With GGA-PBEsol, we obtain for full-Heusler AlMn2V a V/N of 11.8 A^3/atom. Calculations on indium(I) iodide [Cmcm, No. 63] with r2SCANh yield a calculated VBM–CBM gap of 1.94 eV. With GGA-PBEsol, we obtain for Ti5Ge3 [P63/mcm] a length of lattice vector c of 5.145 Å. As measured, it has a = 7.54, c = 5.22 Å (D8_8). With vdW-DF3-opt2, we obtain for orthorhombic chrome carbide a polycrystalline shear modulus G of 175 GPa, an effective isotropic Young modulus Y of 448 GPa, a polycrystalline Poisson's ratio ν of 0.277, an elastic stiffness constant C11 of 502 GPa, an elastic stiffness constant C12 of 230 GPa and an elastic stiffness constant C13 of 244 GPa. In the lab, it shows a shear modulus of 182 GPa (polycrystal, ultrasonic interferometry), a Young's modulus of 400 GPa (orthorhombic, approximate value) and a Poisson's ratio of 0.26 (polycrystal, ultrasonic interferometry). With r²SCAN, we obtain for gold trichloride [P2_1/c, No. 14] a lattice parameter a of 6.677 Å, a lattice constant b of 11.155 Å, a length of lattice vector c of 6.563 Å and a β of 113.83 °. When AuCl3 (P21/c) is measured, a = 6.57, b = 11.04, c = 6.44 Å (X-ray cell quoted from Acta Cryst. 11, on the paper's own axes). With BLYP, we obtain for Ba4O10Ru3 [Cmce, No. 64] a Ru spin moment of 0.86 μB. In experiments on Ba4O10Ru3 (Cmce), the ordered moment is 1 μB (for Ru, roughly, the largest, on the Ru at the trimers' ends). Calculations on B2 LuPd with vdW-DF2 yield an E_f of -0.95 eV atom⁻¹. With AM05, we obtain for thorium(IV) nitride [R-3m, No. 166] a V/N of 16.5 A^3/atom. In the lab, it shows a volume of 16.96 Å³/atom (diffraction). Calculations on calcite-type ferrous carbonate with r2SCAN+U yield a polycrystalline shear modulus G of 45.9 GPa, an effective isotropic Young modulus Y of 123 GPa and a polycrystalline Poisson's ratio ν of 0.335. In the lab, it shows a shear modulus of 51 GPa (siderite) and a Poisson's ratio of 0.32 (siderite, isotropic polycrystal average). In the lab, FeCO3 (siderite, R-3c) shows a Young's modulus of 125 GPa (film, 298 K, average, polycrystalline corrosion scale grown on carbon steel, Vickers micro-indentation). Calculations on C15 LaRh2 with RPBE yield an E_f of -0.67 eV atom⁻¹. With r2SCAN+D3, we obtain for platinum [Fm-3m, No. 225] a Pt spin moment of 0.00 μB. With rev-vdW-DF2, we obtain for α-IrV a total magnetic moment per atom of 0.00 Bohr magnetons per atom.